First-principles data

Ca2Si (dicalcium silicide) (space group P6_3/mmc); r2SCAN; formation energy per atom: -0.49 eV atom⁻¹ [expt.: Ca2Si (Pnma): formation enthalpy = -168 kJ/mol (powder, 298 K, Knudsen effusion mass spectrometry and microbalance)]
PtHg2 (space group P4/mmm); PBE; formation energy per atom: -0.08 eV atom⁻¹ [expt.: formation enthalpy = -44.4 kJ/mol (quoted)]
ReIr (space group Pmma); PBE; formation energy per atom: -0.29 eV atom⁻¹
orthorhombic tungsten monophosphide; r2SCAN; formation energy per atom: -0.38 eV atom⁻¹
LiPt (space group P-6m2); r2SCAN; formation energy per atom: -0.64 eV atom⁻¹
HfCoGa5 (space group P4/mmm); BEEF-vdW; formation energy per atom: -0.30 eV atom⁻¹
CsSrAl5Sn (space group P4/nmm); r2SCAN+rVV10; formation energy per atom: -0.24 eV atom⁻¹
MgZrSi (space group P4/nmm); r2SCAN+rVV10; formation energy per atom: -0.52 eV atom⁻¹
CeRuSn (space group Pnma); r2SCAN; formation energy per atom: -0.58 eV atom⁻¹
Tl2AlTeI3 (space group P2_1/c); r2SCAN+rVV10; formation energy per atom: -0.63 eV atom⁻¹
CsTh3Sb4 (space group R-3m); PBE; formation energy per atom: -0.79 eV atom⁻¹
ZrSiSe (zirconium silicon selenide) (space group P4/nmm); r2SCAN; formation energy per atom: -1.21 eV atom⁻¹